{"formula": "MgScSi₈Zr₆", "sg": "C2", "xc": "PET-OMAD-S (machine-learned potential)", "volume [Å³ per atom]": 17}
{"formula": "CuScTe₂", "sg": "P3m1", "xc": "PBE", "volume [Å³ per atom]": 26}
{"formula": "ferroelectric orthorhombic zirconium(IV) oxide", "xc": "MACE-MPA-0+D3(BJ) (machine-learned potential)", "volume [Å³ per atom]": 12, "lab value": "volume 11.28 Å³/atom (diffraction)"}
{"formula": "4H-Ag", "sg": "P63/mmc", "xc": "SCC-DFTB (tight binding)", "volume [Å³ per atom]": 19, "lab value": "volume 18.04 Å³/atom (diffraction)"}
{"formula": "NaTaO₃ (sodium metatantalate)", "sg": "R3c", "xc": "PBEsol", "volume [Å³ per atom]": 12, "lab value": "NaTaO3 (Pnma): volume 11.74 Å³/atom (diffraction)"}
{"formula": "ordered W₀.₅Mo₀.₅Si₂", "sg": "Cmmm", "xc": "PBEsol", "volume [Å³ per atom]": 13}
{"formula": "Mo₂NbSe₈W", "sg": "Pmm2", "xc": "rVV10", "volume [Å³ per atom]": 22}
{"formula": "zinc-blende Sn₀.₅Ge₀.₅", "xc": "PET-MAD-S 1.6 (machine-learned potential)", "volume [Å³ per atom]": 29}
{"formula": "massicot (plumbous oxide)", "xc": "MACE-MPA-0+D3(BJ) (machine-learned potential)", "volume [Å³ per atom]": 19, "lab value": "volume 19.30 Å³/atom (diffraction)"}
{"formula": "HfNi₃", "sg": "R3̄m", "xc": "SevenNet-0 (machine-learned potential)", "volume [Å³ per atom]": 13}
{"formula": "ordered Hf₀.₅Ti₀.₅O₂", "sg": "I4₁md", "xc": "PBEsol", "volume [Å³ per atom]": 11}
{"formula": "AuCo₃Th₂", "sg": "P6̄m2", "xc": "PET-OMat-S (machine-learned potential)", "volume [Å³ per atom]": 20}
{"formula": "CsNa₂O₆Rb₃", "sg": "Pmm2", "xc": "MACE-MPA-0 (machine-learned potential)", "volume [Å³ per atom]": 22}
{"formula": "MgTe", "sg": "F-43m", "xc": "PBE+D3", "volume [Å³ per atom]": 34, "lab value": "MgTe (P63mc): volume 33.00 Å³/atom (diffraction)"}
{"formula": "Si2Sb3AsO14", "sg": "P3", "xc": "PBE", "volume [Å³ per atom]": 15}
{"formula": "HfO₈Si₂Zr", "sg": "I4̄m2", "xc": "PBE", "volume [Å³ per atom]": 11}
{"formula": "zinc-blende InSb", "sg": "F-43m", "xc": "LDA", "volume [Å³ per atom]": 34, "lab value": "volume 33.85 Å³/atom (diffraction)"}
{"formula": "AuZn", "sg": "R-3m", "xc": "PET-MAD-S 1.6 (machine-learned potential)", "volume [Å³ per atom]": 16, "lab value": "AuZn (Pm-3m): volume 16.23 Å³/atom (diffraction)"}
{"formula": "NiRuSi₄", "sg": "P4/mmm", "xc": "PBE", "volume [Å³ per atom]": 14}
{"formula": "Ruddlesden-Popper Ba2PbO4", "sg": "I4/mmm", "xc": "PBE", "volume [Å³ per atom]": 18, "lab value": "volume 17.44 Å³/atom (diffraction)"}
{"formula": "tetragonal hafnium(IV) oxide", "xc": "PBEsol", "volume [Å³ per atom]": 11, "lab value": "HfO2 (P21/c): volume 11.53 Å³/atom (diffraction)"}
{"formula": "TlAlPSb", "sg": "P3m1", "xc": "PBE", "volume [Å³ per atom]": 29}
{"formula": "MnWCoNi", "sg": "Fmmm", "xc": "LDA", "volume [Å³ per atom]": 11}
{"formula": "vacancy-ordered double perovskite Rb2TeCl6", "sg": "Fm-3m", "xc": "MACE-MPA-0 (machine-learned potential)", "volume [Å³ per atom]": 33, "lab value": "volume 29.77 Å³/atom (diffraction)"}